DFT results

When zincblende cobalt mononitride (ε = -4.5% along [110], all other strain components zero) is calculated with r2SCAN (remark: without LO-TO splitting), the maximum zone-center phonon frequency (no LO-TO splitting) is 697 1/cm.
When Ta3Cr in P4/mmm is calculated with PET-OMat-S (machine-learned potential) (remark: without LO-TO splitting), the maximum zone-center phonon frequency (no LO-TO splitting) is 248 1/cm.
We ran PET-OMAD-S (machine-learned potential) on Sc2InGaN4 in #65 (remark: without LO-TO splitting) and found that its maximum zone-center phonon frequency (no LO-TO splitting) is 625 1/cm.
When Zr2RuHg in #123 is calculated with LDA (remark: without LO-TO splitting), the maximum zone-center phonon frequency (no LO-TO splitting) is 235 1/cm.
We ran r2SCAN on InAl4SbAs4 in #160 (+1% (11-20) biaxial strain, out-of-plane dimension fixed) (remark: without LO-TO splitting) and found that its maximum zone-center phonon frequency (no LO-TO splitting) is 371 1/cm.
We ran PET-MAD-S 1.6 (machine-learned potential) on Hg2Zn3S2Te3 in #44 (+2% uniaxial deformation along [100]) (remark: without LO-TO splitting) and found that its maximum zone-center phonon frequency (no LO-TO splitting) is 267 1/cm.
When In2Al3AsSb4 in #160 is calculated with PBEsol (remark: without LO-TO splitting), the maximum zone-center phonon frequency (no LO-TO splitting) is 321 1/cm.
When CaMg2Sb2 in #164 (+1.5% uniaxial deformation along [11-20]) is calculated with r2SCAN (remark: without LO-TO splitting), the maximum zone-center phonon frequency (no LO-TO splitting) is 251 1/cm.
When ordered Zn0.75Cd0.25S in #38 is calculated with PBEsol+D3 (remark: without LO-TO splitting), the maximum zone-center phonon frequency (no LO-TO splitting) is 364 1/cm.
Experiment gives SbSeI (Pnma) a highest zone-centre phonon of 206 cm⁻¹ (film, Raman scattering). We ran rev-vdW-DF2 on antimony selenoiodide in #156 (remark: without LO-TO splitting) and found that its maximum zone-center phonon frequency (no LO-TO splitting) is 193 1/cm.
We ran HSE06+D3 on AlAsSiSe in P3m1 (+1% uniaxial strain along [11-20]) (remark: without LO-TO splitting) and found that its maximum zone-center phonon frequency (no LO-TO splitting) is 503 1/cm.
We ran r2SCAN on Cs2Pd2PtSe4 in #69 (-0.75% equibiaxial strain in (010)) (remark: without LO-TO splitting) and found that its maximum zone-center phonon frequency (no LO-TO splitting) is 241 1/cm.
We ran LDA on SbSeCl in C2/m (+3% biaxial strain in the (100) plane) (remark: without LO-TO splitting) and found that its maximum zone-center phonon frequency (no LO-TO splitting) is 220 1/cm.
When Y2SiS in #166 is calculated with PBEsol (remark: without LO-TO splitting), the maximum zone-center phonon frequency (no LO-TO splitting) is 333 1/cm.
We ran PET-MAD-S 1.6 (machine-learned potential) on Rb2PbCd2Se4 in #12 (remark: without LO-TO splitting) and found that its maximum zone-center phonon frequency (no LO-TO splitting) is 197 1/cm.
We ran PBEsol on AlInSi2O7 in #5 (remark: without LO-TO splitting) and found that its maximum zone-center phonon frequency (no LO-TO splitting) is 1069 1/cm.
When SrMg3SnN4 in Cm (+2.25% biaxial strain in the (001) plane) is calculated with r2SCAN (remark: without LO-TO splitting), the maximum zone-center phonon frequency (no LO-TO splitting) is 712 1/cm.
We ran r2SCAN on WPt8 in #139 (remark: without LO-TO splitting) and found that its maximum zone-center phonon frequency (no LO-TO splitting) is 181 1/cm.
When ordered Hf0.5Ti0.5Al in #123 (applied [001]–[110] shear of +3%) is calculated with HSE06 (remark: without LO-TO splitting), the maximum zone-center phonon frequency (no LO-TO splitting) is 319 1/cm.
We ran HSEsol on K3O4F in #139 (remark: without LO-TO splitting) and found that its maximum zone-center phonon frequency (no LO-TO splitting) is 1303 1/cm.
When PbNi2Sn2O7 in #139 is calculated with PBEsol (remark: not the ground state; without LO-TO splitting), the maximum zone-center phonon frequency (no LO-TO splitting) is 759 1/cm.
We ran r2SCAN on Au3NbSe4 in P-43m (remark: without LO-TO splitting) and found that its maximum zone-center phonon frequency (no LO-TO splitting) is 265 1/cm.
We ran HSE06 on BeMg3Se2Te2 in #25 (remark: without LO-TO splitting) and found that its maximum zone-center phonon frequency (no LO-TO splitting) is 463 1/cm.
We ran PET-OMat-S (machine-learned potential) on LaFeGa5 in P4/mmm (remark: not the ground state; without LO-TO splitting) and found that its maximum zone-center phonon frequency (no LO-TO splitting) is 233 1/cm.